DFT results

compound & symmetry & system & method & remark & result & measured \\
\hline
LiI & No. 186 & biaxially strained by -1.2% in the (0001) plane & PBE & - & lattice constant a 4.511 Å; lattice constant c 7.502 Å & LiI (P63mc): a = 4.514, c = 7.311 Å (film, X-ray diffraction) \\
PbSi$_{2}$Ge$_{3}$ & No. 44 & - & r2SCAN & - & density of states within about 0.2 eV of the Fermi level 0.036 states/eV per atom & - \\
hexagonal Ta5Si3 & P63/mcm & neutral Si vacancy, 32-atom cell & PBE & - & density of states within about 0.4 eV of the Fermi level 0.631 states/eV per atom & - \\
NbRuAl2 & I-4m2 & - & r2SCAN & - & density of states within about 0.4 eV of the Fermi level 0.477 states/eV per atom & - \\
LiIn$_{2}$ & No. 164 & gallium incorporated on the lithium sublattice (GaLi), 25% Ga doping & PBE & doubtful: the k-mesh, or the interpolation on it, may be too coarse & density of states within about 0.4 eV of the Fermi level 0.434 states/eV per atom & - \\
Na$_{2}$TaNbO$_{6}$ & No. 225 & - & PBE & - & density 5.488 g/cm³; mean distance to the nearest neighbour 2.152 Å; lattice constant a 7.954 Å; mean distance from Na to its 12 nearest neighbours 2.812 Å & - \\
Mg2SiGeO6 & P1 & - & HSE06@PBE & - & calculated band gap 2.43 eV & - \\
Li$_{2}$GaAlO$_{4}$ & No. 12 & - & r2SCAN & - & hole mass (harmonic mean over directions) 1.196 m_e & - \\